Calculated properties

Formula	Space group	Case	Method	Result	observed
LiNbO3-type MgTiO3	R3c	+1% biaxial strain in the (0001) plane	PET-MAD-S 1.6 (machine-learned potential)	volume 10.3 Å³/atom	unstrained MgTiO3 (R-3): volume 10.26 Å³/atom (diffraction)
CdPbO2	Pmm2, no. 25	8 GPa	HSE06+D3	density 10.06 g/cm³; mean distance to the nearest neighbour 2.238 Å; mean distance from the Pb site to its 4 nearest neighbours 2.364 Å	-
BiTe	P6_3/mmc, no. 194	-	DFT-LDA	formation energy 0.15 eV/atom	BiTe (P-3m1): formation enthalpy -34 kJ/mol (298 K, EMF of concentration cells)
Ti2CuAl	P2_1/m, no. 11	uniaxially strained by +2.4% along [100]	DFT (PBEsol)	density of states within about 0.2 eV of the Fermi level 0.750 states/eV per atom; energy relative to the unstrained cell 2.714 meV/atom; uniaxial stress, positive in tension 2.708 GPa	-
Zr3TaGe2	P-3m1, no. 164	-	HSE12	density of states within about 0.2 eV of the Fermi level 0.271 states/eV per atom	-
Y2Co2CIn2	C2/m	at 5 GPa	r2SCAN meta-GGA	longest distance from Co to its first shell of neighbours 1.752 Å; change in volume -4.838 %	-
C6H10O6	C2, no. 5	-	HSE06+D3	calculated band gap 6.16 eV	-
NbMoS2Se2	R3m, no. 160	3 GPa	r²SCAN+rVV10	lattice constant a 3.295 Å; lattice constant c 36.17 Å; density 6.020 g/cm³; mean distance to the nearest neighbour 2.470 Å; mean distance from the Mo site to its 6 nearest neighbours 2.473 Å	-